Simulation summary

Calculations on Sb2SSeTe [P21/m] with rev-vdW-DF2 yield an average volume per atom of 29 Å^3/atom.

Calculations on ZnMgSi2N4 [I-4] with PET-OMat-S+D3(BJ) (machine-learned potential) yield an average volume per atom of 10 Å^3/atom.

Calculations on Al3CuNb2 [P63/mmc] with PET-OMat-S (machine-learned potential) yield an average volume per atom of 15 Å^3/atom.

With DFT-PBEsol, we obtain for CdLiCsTe2 [I-4m2] an average volume per atom of 33 Å^3/atom.

Calculations on Co2Fe2PdPtNi2 [P2/m] with PET-OMat-S (machine-learned potential) yield an average volume per atom of 12 Å^3/atom.

Calculations on Y6RuGa2 [P-62m] with DFT-r2SCAN yield an average volume per atom of 26 Å^3/atom.

With DFT-r2SCAN, we obtain for Co4Hf3Si4 [Immm] an average volume per atom of 14 Å^3/atom.

With DFT-r2SCAN, we obtain for Ni3Cu2Al [P-3m1] an average volume per atom of 11 Å^3/atom.

With DFT-r2SCAN, we obtain for SnPd3Mg2 [C2/m] an average volume per atom of 16 Å^3/atom.

With DFT-r2SCAN, we obtain for Al6NiCo3W6 [P-6] an average volume per atom of 14 Å^3/atom.

Calculations on BiCa4Te2I [I4/mmm] with DFT-PBEsol yield an average volume per atom of 32 Å^3/atom.

With DFT-r2SCAN, we obtain for InPd2Np2 [P4/mbm] (remark: not the ground state) an average volume per atom of 23 Å^3/atom.

Calculations on ZnNbTi2 [I4/mmm] with r²SCAN+SOC yield an average volume per atom of 16 Å^3/atom.

With DFT-r2SCAN, we obtain for ZnO2 [Pa-3] an average volume per atom of 10 Å^3/atom.

Calculations on BiLuO2 [R-3m] with vdW-DF-cx yield an average volume per atom of 18 Å^3/atom.

When SrAgBi (P63/mmc) is measured, the volume is 29.10 Å³/atom (diffraction). With DFT-PBEsol, we obtain for SrAgBi [P63mc] an average volume per atom of 28 Å^3/atom.